Benchmark for high-temperature cubic RbClO4

Volume
- calculated, r²SCAN: 18.39 Å³/atom
- calculated, rev-vdW-DF2: 18.42 Å³/atom
- expt.: 18.65 Å³/atom (diffraction)